First-principles data

With DFT (PBEsol), we obtain for AgCo4Ru3 (P1) a magnetization M of 0.8 Bohr magnetons per atom. Calculations on the (001) face of PtLaGe2 (Cmcm) (6.6 Å slab) with SG4 yield a density of electronic states g(E) within roughly 0.2 eV on either side of the Fermi level of 0.817 states/eV per atom. Calculations on a neutral Al-on-Co antisite (6-fold site) in Al5Co2 (P63/mmc) (28-atom supercell, Co-rich conditions) with DFT-LDA (remark: doubtful: it includes the strain energy of another functional's geometry) yield a formation energy E_f of 4.5 eV. With AM05, we obtain for the (001) face of Cu2Sr3Ge3 (Cmcm) (7.9 Å slab) a work function Φ of 3.2 eV. With PET-MAD-S 1.6 (machine-learned potential), we obtain for a Pb-for-Al substitution in Al2ZnTi3 (P4/mmm) (1 out of 18) an energy of substitution of 1.3 eV. Calculations on a neutral Ga-on-Al antisite in AlGa4Pd (I4/mcm) (pure-element reservoirs, 24-atom supercell) with PET-OMAD-S (machine-learned potential) yield a formation energy E_f of 0.2 eV. Calculations on the (110) face of PdTaTiHf (P4mm) (6.8 Å slab) with hybrid DFT (HSE06) (remark: doubtful: it includes the strain energy of another functional's geometry) yield a surface energy of 2.1 J/m2. Calculations on Si substituting for B in CsB3H3 (Fm-3m) (1 in 24) with RS-DDH yield a calculated widest gap in the density of states around EF of 4.361 eV, a total spin moment per cell of 1 μ_B and a max. atomic spin moment ms of 0.076 μ_B. With DFT (PBEsol), we obtain for a (110)-oriented slab of Pd2Nb (~9 Å thick) a density of electronic states g(E) within roughly 0.2 eV on either side of the Fermi level of 0.803 states/eV per atom. Calculations on a Hg-for-Zn substitution in Zn3Cu2Sc3 (P-62m) (1 out of 9) with DFT (r2SCAN) yield a unit cell dimension a of 6.738 angstrom, a unit-cell parameter c of 3.525 angstrom, an average nearest-neighbor distance at the 10-coordinate dopant site of 2.916 angstrom and a change in average atomic volume of 1.272 %. Calculations on the (10-11) surface of Fe4Ni (R-3m) (6.3 Å film) with r2SCAN+rVV10 yield a work function Φ of 4.4 eV. Calculations on W2Hf2C3Si (P63/mmc) with MACE-MPA-0 (machine-learned potential) yield a VRH shear modulus G of 115.2 GPa, an aggregate Young's modulus Y (VRH) of 298.7 GPa, an elastic constant C11 of 376.5 GPa, an elastic constant C12 of 189.2 GPa, an elastic constant C13 of 175.9 GPa and an elastic constant C33 of 372.6 GPa. Calculations on the (0001) face of ZnMg4Ca2 (R-3m) (22.2 Å slab) with hybrid DFT (HSE06) yield a work function Φ of 3.8 eV. Calculations on an Al-for-Sn substitution in SnTl2MgTe4 (I-42m) (1 out of 4) with DFT-LDA (remark: doubtful: it includes the strain energy of another functional's geometry) yield an energy of substitution of -0.5 eV. With hybrid DFT (HSE06), we obtain for the (010) face of HgAg2SiSe3Te (Cm) (4.2 Å slab) a surface energy of 0.2 J/m2. With DFT (PBEsol), we obtain for LiAuAgPO4 (I-4) (remark: doubtful: the cell and its end members may not have kept one structure) a ΔE_mix vs. I-4 Ag2LiPO4 and I-4 Au2LiPO4 of 2.863 meV per atom. With LAK, we obtain for the (110) face of ordered PbS0.5Se0.5 (I41/amd) (10.6 Å slab) a calculated energy band gap of 0.4 eV. When bulk PbS0.5Se0.5 (alloy, Fm-3m) is measured, the band gap is 0.33 eV (300 K). Calculations on Hg3MgSeTe3 (Pmm2) with DFT (r2SCAN) yield a formation energy per atom of -0.5 eV per atom. Calculations on a Ge-for-Al substitution (site 1 of 3) in Al5NiPd4 (P4/mmm) (1 out of 20) with DFT (r2SCAN) yield a density of electronic states g(E) within roughly 0.4 eV on either side of the Fermi level of 0.324 states/eV per atom. With MACE-MPA-0 (machine-learned potential), we obtain for the (100) surface of PrCoGe3 (I4mm) (4.2 Å film) a surface energy of 1.0 J/m2. With SevenNet-l3i5+D3(BJ) (machine-learned potential), we obtain for Zn2Ge2P3As (C2) a Debye temperature from elastic constants of 307.2 K. With rev-vdW-DF2, we obtain for the (11-20) surface of CsHgTlCl6 (P312) (3.4 Å film) an E_vac − E_CBM of 4.4 eV. With MACE-MPA-0 (machine-learned potential), we obtain for Al2Tl4Mg2Ca (C2/m) (remark: doubtful: the cell and its end members may not have kept one structure) a ΔE_mix vs. C2/m Ca3Tl4Al2 and C2/m Mg3Tl4Al2 of 8.902 meV per atom. With r2SCAN+SOC, we obtain for a Sn-for-Sb substitution in half-Heusler NiTiSb (1 out of 8) a density of electronic states g(E) within roughly 0.4 eV on either side of the Fermi level of 1.093 states/eV per atom.